Simulation summary

Ti2CoNi3Al10 (space group Amm2) was studied in EAM (force field) (remark: doubtful: it relaxed to a cell whose proportions differ from the given one's by over 8%), where its transverse speed of sound in a polycrystal equals 2.846 km/s and its elastic Debye temperature equals 379.8 K.

Within SevenNet-0 (machine-learned potential), neutral interstitial H in scandium niobium oxide (Sc6NbO12) (space group No. 148) (supercell size: 38 atoms, reference: pure elements) is found to have a defect formation energy of -2.21 eV.

Neutral antisite Th on the Ra sublattice in radium thorium nitride (RaThN2) (space group No. 194) (supercell size: 32 atoms, reference: pure elements) was studied in DFT-r2SCAN (remark: doubtful), where its defect formation energy equals -1.37 eV.

Within r2SCAN+D3(BJ), a two-dimensional crystal of Pt3V2S3Se7 (space group No. 8) (number of layers: 1) is found to have a net moment of 0.13 μB per atom.

Within DFT-r2SCAN, the (0 1 0) surface of ordered In0.5Al0.5Se (space group No. 2) (5.0 Å slab) is found to have a surface energy of 0.16 J/m².

Within DFT-PBEsol, a neutral Pd vacancy (site 2 of 5) in intermetallic MgZr3Pd12 (space group No. 123) (32-site supercell) is found to have a density of states within about 0.4 eV of the Fermi level of 0.397 states/eV per atom.

Neutral antisite Nb on the W sublattice (site 1 of 2) in niobium tungsten sulfide (NbWS4) (space group No. 160) (36-site supercell) was studied in vdW-DF3-opt2, where its density of states within about 0.4 eV of the Fermi level equals 0.469 states/eV per atom.

A neutral La vacancy (6-fold site) in La5B2N4O2 (space group No. 2) (supercell size: 26 atoms, reference: pure elements) was studied in DFT-PBEsol (remark: doubtful: it relaxed to a cell whose proportions differ from the given one's by over 8%), where its defect formation energy equals 3.08 eV.

The (100) surface of LaTiSb2 (space group P4/nmm) (12.7 Å film) was studied in DFT-r2SCAN, where its density of states within about 0.2 eV of the Fermi level equals 0.923 states/eV per atom.

The (100) surface of Pd8Au2Te (space group C2/m) (13.7 Å film) was studied in DFT-r2SCAN, where its surface energy equals 1.59 J/m².

The (1 0 0) surface of calcium zinc platinum germanide (CaZnPtGe2) (space group No. 119) (6.2 Å slab) was studied in DFT-r2SCAN (remark: doubtful), where its density of states within about 0.2 eV of the Fermi level equals 0.372 states/eV per atom.

An Ir substitutional on vanadium in zircon-type VGdO4 (1 out of 6) was studied in DFT-r2SCAN, where its net spin moment of the cell equals 42 μB and its largest spin moment on one atom equals 6.937 μB.

Within DFT-PBEsol, the (0 1 0) surface of scandium indium zinc selenide (ScInZnSe3) (space group No. 11) (7.8 Å slab) is found to have a surface energy of 0.46 J/m².

Within DFT-HSE06, Cu substituting for Ir (6-fold site) in Mn4Ir7Ge6 (space group Im-3m) (1 in 14) (remark: not the ground state; doubtful: it includes the strain energy of another functional's geometry) is found to have a substitution energy of 2.20 eV.

hafnium sulfide (HfS2) (space group No. 227) was studied in DFT-HSE06, where its calculated band gap equals 1.08 eV. In experiments on HfS2 (1T layered, P-3m1), the band gap is 2.0 eV.

Within MACE-MPA-0 (machine-learned potential), a neutral Bi-on-Ti antisite (14-fold site) in Ti3Bi (space group C2) (32-atom cell, Ti-rich) is found to have a defect formation energy of 1.61 eV.